Computed values

SevenNet-0 (machine-learned potential) predicts that Nb2BiK3O9 [P4mm, No. 99] (remark: without LO-TO splitting) has a highest zone-center phonon frequency of 715 cm⁻¹.
SevenNet-0 (machine-learned potential) predicts that CdFeCo2 [Fm-3m, No. 225] (remark: without LO-TO splitting) has a highest zone-center phonon frequency of 205 cm⁻¹.
MACE-MPA-0 (machine-learned potential) gives Li5TiNAs2 [P4/mmm] (remark: without LO-TO splitting) a highest zone-center phonon frequency of 587 cm⁻¹.
GFN1-xTB (tight binding) predicts that 2H-SiC [P63mc] (remark: without LO-TO splitting) has a highest zone-center phonon frequency of 712 cm⁻¹. Measurements on SiC (3-layer polytype, F-43m) find a highest zone-centre phonon of 795 cm⁻¹ (Raman).
WC gives tungsten trioxide [Pm-3m, No. 221] (ε_[110] = -3%, uniaxial) (remark: without LO-TO splitting) a highest zone-center phonon frequency of 632 cm⁻¹.
SevenNet-l3i5 (machine-learned potential) gives Al2In4N3As3 [P3m1, No. 156] (remark: without LO-TO splitting) a highest zone-center phonon frequency of 508 cm⁻¹.
GGA-PBEsol predicts that fluorite titanium dioxide (remark: without LO-TO splitting) has a highest zone-center phonon frequency of 578 cm⁻¹. Experimentally, TiO2 (rutile, P42/mnm) has a highest zone-centre phonon of 24.78 THz (B2g mode, Raman scattering).
PET-OMAD-S (machine-learned potential) gives RhMo [R-3m, No. 166] (-1% isotropic strain within the (0001) plane) (remark: without LO-TO splitting) a highest zone-center phonon frequency of 188 cm⁻¹.
PET-OMat-S (machine-learned potential) gives NbTa3O8 [Immm] (remark: without LO-TO splitting) a highest zone-center phonon frequency of 706 cm⁻¹.
PET-OMat-S+D3(BJ) (machine-learned potential) gives YInGa2N4 [I-4] (remark: without LO-TO splitting) a highest zone-center phonon frequency of 615 cm⁻¹.
r²SCAN+rVV10 predicts that ordered CdSe0.5Te0.5 [R3m, No. 160] (remark: without LO-TO splitting) has a highest zone-center phonon frequency of 178 cm⁻¹.
GGA-PBEsol gives HfZrGeTiO8 [I-4, No. 82] (remark: without LO-TO splitting) a highest zone-center phonon frequency of 767 cm⁻¹.
MACE-MPA-0 (machine-learned potential) predicts that Pd5NiGe2Si [Pm, No. 6] (remark: without LO-TO splitting) has a highest zone-center phonon frequency of 334 cm⁻¹.
GGA-PBEsol predicts that AlIn2AsSb2 [P3m1, No. 156] (+3% isotropic strain within the (0001) plane) (remark: without LO-TO splitting) has a highest zone-center phonon frequency of 304 cm⁻¹.
GGA-PBE gives CoNiSi4 [P4/mmm] (-1% uniaxial strain along [001]) (remark: without LO-TO splitting) a highest zone-center phonon frequency of 421 cm⁻¹.
r²SCAN gives zinc-blende cadmium telluride (-0.75% isotropic strain within the (001) plane) (remark: without LO-TO splitting) a highest zone-center phonon frequency of 139 cm⁻¹. In the lab, unstrained CdTe (F-43m) shows a highest zone-centre phonon of 141 cm⁻¹ (Raman scattering).
MACE-MPA-0 (machine-learned potential) predicts that ZrGeSi2O8 [Pm, No. 6] (remark: without LO-TO splitting) has a highest zone-center phonon frequency of 856 cm⁻¹.
PET-OMAD-S (machine-learned potential) gives HgCs2GeCl6 [Amm2, No. 38] (remark: without LO-TO splitting) a highest zone-center phonon frequency of 219 cm⁻¹.
rVV10 predicts that GeGa4Te7 [P-3m1, No. 164] (remark: without LO-TO splitting) has a highest zone-center phonon frequency of 162 cm⁻¹.
PBE+D3(BJ) predicts that ordered W0.5Mo0.5Se2 [P-6m2, No. 187] (+2.4% isotropic strain within the (0001) plane) (remark: without LO-TO splitting) has a highest zone-center phonon frequency of 341 cm⁻¹.
PET-OMat-S (machine-learned potential) predicts that TaCrHfN3 [P3m1, No. 156] (remark: without LO-TO splitting) has a highest zone-center phonon frequency of 541 cm⁻¹.
MACE-MPA-0 (machine-learned potential) gives HfSrO2 [R3m, No. 160] (remark: without LO-TO splitting) a highest zone-center phonon frequency of 536 cm⁻¹.
PET-OMAD-S (machine-learned potential) predicts that ordered HfSi0.5Ge0.5 [Pmmm, No. 47] (remark: without LO-TO splitting) has a highest zone-center phonon frequency of 320 cm⁻¹.
GGA-PBEsol predicts that dolomite (MgCaC2O6) (remark: without LO-TO splitting) has a highest zone-center phonon frequency of 1442 cm⁻¹. Measurements on it find a highest zone-centre phonon of 1441 cm⁻¹ (295 K, Raman).